Calculated properties

Compound, Space group, System, Theory, Remark, Volume [Å³/atom], experimental value
BiOsSr2O6, R-3, -, MACE-MPA-0 (machine-learned potential), -, 14.9, -
Si7GeSn6, Imm2, under 2 GPa pressure, MACE-MPA-0 (machine-learned potential), -, 25.7, -
In4YLa3, P4/mmm, -, MACE-MPA-0 (machine-learned potential), -, 29.9, -
Na2UF8, I4/mmm, +3.6% biaxial strain in the (001) plane, DFT-PBEsol, -, 15.7, -
BiAl2Rb2AsH2, Pm, uniaxial strain ε = -2.4% along [010], DFT-r2SCAN, -, 25.7, -
ThSi2-type YSi2, I41/amd, +3.6% biaxial strain in the (001) plane, r²SCAN-L, -, 19.2, unstrained YSi2 (P6/mmm): volume = 17.53 Å³/atom (diffraction)
AlPd2, C2/m, -, BEEF-vdW, -, 15.1, -
Sn3Pb2Si3, P3m1, at 4 GPa, MS-B86bl, -, 28.7, -
AlCl3, R-3, -, rev-vdW-DF2, -, 22.0, AlCl3 (C2/m): volume = 22.09 Å³/atom (diffraction)
RuSrO3, P63mc, under 5 GPa pressure, DFT-PBEsol, -, 12.6, RuSrO3 (Pnma) at ambient pressure: volume = 12.08 Å³/atom (diffraction)
NiPd2Fe8Mn, Pmm2, -, DFT-HSE06, doubtful: the cell isn't fully relaxed, 13.4, -
Ca3SiO, Imma, -, DFT-PBEsol, -, 20.3, Ca3SiO (Pnma): volume = 20.98 Å³/atom (diffraction)
InAlMgSiO6, R3, -, r²SCAN+rVV10, -, 9.5, -
GeAs4STe6, P-3m1, -, rev-vdW-DF2, -, 26.7, -
NbTiAs, P4/nmm, -, SCAN+rVV10, -, 16.2, -
Al3In2AsP4, R3m, -, MACE-MPA-0 (machine-learned potential), -, 23.4, -
C2HgN2Te2, C2/m, -, r²SCAN+D4, -, 25.3, -
WIn6O12, R-3, +0.75% isotropic strain within the (11-20) plane, DFT-r2SCAN, -, 12.5, unstrained WIn6O12 (R-3): volume = 12.19 Å³/atom (diffraction)
NbIr, P4/mmm, -1.6% biaxial strain in the (100) plane, vdW-DF3-opt2, -, 15.5, unstrained NbIr (P4/mmm): volume = 15.65 Å³/atom (diffraction)
ZnHg2Cd2Se3S2, Cm, -, PET-OMat-S (machine-learned potential), -, 27.3, -
TaScO4, Cmmm, uniaxial strain ε = +2% along [010], DFT-PBEsol, -, 12.0, -
CuBr2, I-42d, -, PET-OMAD-S (machine-learned potential), -, 25.4, "CuBr2 (C2/m): volume = 25.58 Å³/atom (293 K, diffraction)"
Cd4Hg2S3Se3, P3m1, +1.6% isotropic strain within the (0001) plane, PET-MAD-S 1.6 (machine-learned potential), -, 27.8, -
PbSn2HgS4, P2/m, -, DFT (LDA), -, 22.8, -